rock-salt ThN in Fm-3m was studied in AM05, where its ΔEf equals -1.59 eV atom⁻¹. In experiments on it, the formation enthalpy is -378.7 kJ/mol (cubic, 298 K). Within LAK, cubic SiAs2 is found to have a ΔEf of 0.17 eV atom⁻¹. When SiAs2 (Pbam) is measured, the formation enthalpy is -11.1 kJ/mol (298 K, direct synthesis drop calorimetry). Within RPBE, alpha-Li3N is found to have an average volume per atom of 11.5 Å³ per atom. When it is measured, the volume is 11.36 Å³/atom (diffraction). sphalerite-type CdTe (lattice parameters and atomic positions from r2SCAN+rVV10) was studied in HSE06 with spin-orbit coupling, where its calculated electronic band gap equals 1.27 eV. In the lab, CdTe (F-43m) shows a band gap of 1.5 eV (sphalerite, at Γ). hcp Y in No. 194 was studied in BLYP, where its bulk modulus equals 39 GPa. As measured, Y (P63/mmc) has a bulk modulus of 41.4 GPa (hexagonal, single crystal, 300 K, Reuss value from single-crystal elastic constants). Within B3LYP, β-FeB in Pnma is found to have a local spin moment on Fe of 2.88 μB. As measured, it has an ordered moment of 1.1 μB (for Fe, 4 K, magnetisation). Within SCAN, delafossite LaCuO2 in No. 166 is found to have a ΔEf of -2.53 eV atom⁻¹. Co2MnSn in No. 225 was studied in rVV10, where its average volume per atom equals 13.6 Å³ per atom. Measurements on it find a volume of 13.57 Å³/atom (diffraction).